## ordered SnSbO$_2$I$_{0.5}$Cl$_{0.5}$ (Amm2, orthorhombic)
B1WC results
calculated band gap: 2.50 eV

## MgAs2 (I4122)
GGA-PBEsol results
calculated band gap: 0.72 eV

## ordered AgSbTe$_{0.5}$Se$_{0.5}$ (P2$_1$/c, monoclinic), superlattice with a 2 + 2 repeat
GGA-PBEsol results
calculated band gap: 0.00 eV

## Ir$_5$In (P$\bar{3}$m1, trigonal)
DFT-LDA results
calculated band gap: 0.00 eV

## CuPtBa$_2$ (R3m, rhombohedral)
rVV10 results
calculated band gap: 0.00 eV

## BiCu$_2$Ba$_2$As (P$\bar{6}$m2, hexagonal), superlattice with a 1 + 1 repeat
EV93 results
calculated band gap: 0.00 eV

## NbSeSH (R3m), 2 + 2 superlattice
DD-r2SCANH results
calculated band gap: 2.14 eV

## SnZrS$_4$ (C2/m, monoclinic)
DFT-LDA results
calculated band gap: 0.00 eV

## CuSr$_2$O$_3$ (Immm, orthorhombic)
r2SCAN+rVV10 results
calculated band gap: 0.00 eV
experiment: band gap = 1.5 eV (single-chain cuprate)

## Cu2Al (Pnma)
r²SCAN results
calculated band gap: 0.00 eV

## SnNiLaGe (Cmcm, orthorhombic)
revTPSS results
calculated band gap: 0.00 eV

## RhCuZr$_2$ (Cmmm, orthorhombic), superlattice with a 2 + 2 repeat
BEEF-vdW results
remark: doubtful
calculated band gap: 0.00 eV

## Ti3Hf (P63/mmc)
SCAN results
calculated band gap: 0.00 eV

## NiTlCsSe$_2$ (Imm2, orthorhombic)
HSE results
calculated band gap: 1.04 eV

## ordered In$_{0.75}$Ga$_{0.25}$Se$_{0.5}$S$_{0.5}$ (Pm, monoclinic)
HSE results
calculated band gap: 1.59 eV

## BSi$_2$As (I$\bar{4}$2d, tetragonal)
PBE0-1/3 results
calculated band gap: 1.71 eV

## AgCoWTi (Pm, monoclinic)
HSE results
calculated band gap: 0.00 eV

## Po$_3$Bi$_2$, two-dimensional crystal, parallel-stacked bilayer with Po directly above non-interfacial Po
HSE06+D3 results
calculated band gap: 0.39 eV

## Pt$_3$Pd$_3$Nb$_2$ (Pmmn, orthorhombic), superlattice with a 2 + 2 repeat
HSE results
calculated band gap: 0.00 eV

## BiGa$_2$Sb (P$\bar{4}$m2, tetragonal), superlattice with a 3 + 3 repeat
GGA-PBEsol results
calculated band gap: 0.00 eV

## InN (P4$_2$/mnm, tetragonal)
HSE results
calculated band gap: 0.85 eV
experiment: InN (P63mc): band gap = 0.7 eV (approximate)

## ordered Hf$_{0.5}$Ti$_{0.5}$Pd$_3$ (P4/mmm, tetragonal), superlattice with a 2 + 2 repeat
HSEsol results
calculated band gap: 0.00 eV

## tetragonal GeP
HSE results
calculated band gap: 0.00 eV
experiment: GeP (C2/m): band gap = 0.9 eV

## C15 Co$_2$Nb
PBEsol+SOC results
calculated band gap: 0.00 eV
experiment: band gap = 0 eV (MgCu2 type, a metal, no gap)